First-principles data

## monoclinic NbO(PO4) (P2_1/c)
HSE results
heat of formation: -2.61 eV per atom

## monoclinic Cu1 S4 Sc2 Tl1 (P2/m)
r²SCAN+rVV10 results
bulk modulus B_0: 68 GPa

## ThTe4 (P4/mcc)
r²SCAN+rVV10 results
shear modulus μ: 17 GPa
modulus of elasticity: 41 GPa

## Hf2MnAl3 (R-3m), (10-11) surface
r²SCAN results
surface energy per unit area: 1.87 J/m²

## hexagonal C2 Mo1 Ti1 (P6_3/mmc), (20-21) surface
r²SCAN results
surface energy per unit area: 2.96 J/m²

## Pr2CI2 (P-3m1)
rev-vdW-DF2 results
volume per atom: 30.1 Å³/atom

## Li2ZnF4 (P4122)
r²SCAN results
calculated band gap: 5.97 eV

## monoclinic Ba1 O5 Ti2 (C2)
the study of doping limits (r²SCAN, against HSE06's band edges) results
n-type doping limit below the CBM: -0.32 eV

## Mg2ScAlO5 (Cmcm)
r²SCAN results
heat of formation: -3.29 eV per atom

## KGaO2 (I-42d)
r²SCAN results
volume per atom: 15.1 Å³/atom
experiment: KGaO2 (Pbca): volume = 15.07 Å³/atom (diffraction)

## trigonal In34 N36 W1 (P3)
r²SCAN results
calculated band gap: 0.18 eV

## orthorhombic B5 Bi3 O12 (Pnma), (001) surface
HSE06, as a correction to r²SCAN+rVV10 results
HSE06 ionization potential: 8.87 eV